Calculated properties

RbZnP in #194 / r2SCANh / calculated least direct gap 1.55 eV / density 3.85 g/cm³
Cs2S2O5 in #15 / hybrid DFT (HSE06) / calculated least direct gap 5.99 eV
tetragonal CsN3 / hybrid DFT (HSE06) / calculated least direct gap 5.49 eV
LuAgSe2 in #156 / hybrid DFT (HSE06) / calculated least direct gap 2.46 eV / density 7.08 g/cm³; vs experimental value: LuAgSe2 (orthorhombic, AgErSe2 type, P212121): density = 7.64 g/cm³ (X-ray density)
LiTaMoO6 in #146 / DFT (r2SCAN) / calculated least direct gap 3.01 eV
Na2ZnSnSe4 in #82 / hybrid DFT (HSE06) / calculated least direct gap 2.34 eV
CsSn(OH)3 in #146 / r2SCAN+rVV10 / calculated least direct gap 3.52 eV
MgOsZnH6 in #216 / hybrid DFT (HSE06) / calculated least direct gap 4.36 eV
CsPbClF2 in #99 / hybrid DFT (HSE06) / calculated least direct gap 4.32 eV
LiAgAs2Te4 in #12 / hybrid DFT (HSE06) / calculated least direct gap 0.89 eV
InS in #84 / hybrid DFT (HSE06) / calculated least direct gap 2.03 eV / density 3.62 g/cm³; vs experimental value: InS (Pnnm): density = 5.18 g/cm³; InS (orthorhombic, Pnnm): smallest direct gap = 2.58 eV (single crystal, 10 K, optical absorption)
NaSmSe2 in #166 / r2SCAN+rVV10 (remark: 4f levels left out) / calculated least direct gap 2.92 eV
Cu2NbCl7 in #1 / r2SCAN+D4 / calculated least direct gap 0.72 eV
Zn2GeSe4 in #121 / hybrid DFT (HSE06) / calculated least direct gap 2.55 eV
Cu3GaTe2I2 in #115 / hybrid DFT (HSE06) / calculated least direct gap 1.30 eV
KInWO4 in #12 / hybrid DFT (HSE06) / calculated least direct gap 3.74 eV / calculated band gap with spin-orbit coupling 3.58 eV
TiSCl in #59 / HSE06+D3 / calculated least direct gap 1.36 eV / density 3.19 g/cm³
K2MgZrO4 in #12 / hybrid DFT (HSE06) / calculated least direct gap 5.14 eV
AgLaOTe in P4/nmm / hybrid DFT (HSE06) / calculated least direct gap 2.40 eV
V2Te4O13 in P21/c / hybrid DFT (HSE06) / calculated least direct gap 3.73 eV
KInSbH in #156 / hybrid DFT (HSE06) / calculated least direct gap 1.37 eV
Ba2ScF7 in #71 / hybrid DFT (HSE06) / calculated least direct gap 7.53 eV
KZn(SO4)Cl in #85 / DFT (r2SCAN) / calculated least direct gap 5.31 eV
NaCl-type CuBr / hybrid DFT (HSE06) / calculated least direct gap 3.73 eV; vs experimental value: CuBr (F-43m): band gap = 3.0 eV